formula  symmetry  system  method  volume [Å³/atom]  expt.
Ir₃Ag  P4/mmm, No. 123  -  PBE  15.2  -
TaInS₂  P-6m2, No. 187  -  PET-OMat-S (machine-learned potential)  21.4  -
AlB2-type MgB₂  -  -  PBEsol  9.5  volume 9.68 Å³/atom (diffraction)
antifluorite Na₂Te  -  -  PBE  33.0  volume 32.42 Å³/atom (diffraction)
rock-salt CaSe  Fm-3m, No. 225  at a pressure of 1.5 GPa  r2SCAN  25.5  -
WNbGeSi₃  P4mm, No. 99  -  r2SCAN  14.4  -
Hf₂Cd  I4/mmm, No. 139  -  LDA  20.2  -
L12 ZrIr₃  Pm-3m, No. 221  -  LDA  15.1  volume 15.33 Å³/atom (diffraction)
D022 TiAl₃  I4/mmm, No. 139  -  PBEsol  15.6  -
cubic diamond (C)  -  at a pressure of 8 GPa  SCC-DFTB (tight binding)  5.5  C (Fd-3m) at ambient pressure: volume 5.67 Å³/atom (diffraction)
rock-salt BaTe  Fm-3m, No. 225  (110) in-plane biaxial strain of -2%  PBE+D3(BJ)  41.4  unstrained BaTe (Fm-3m): volume 42.62 Å³/atom (diffraction)
SrZn₂Sb₂  P-3m1, No. 164  -  PBEsol  26.4  volume 27.06 Å³/atom (diffraction)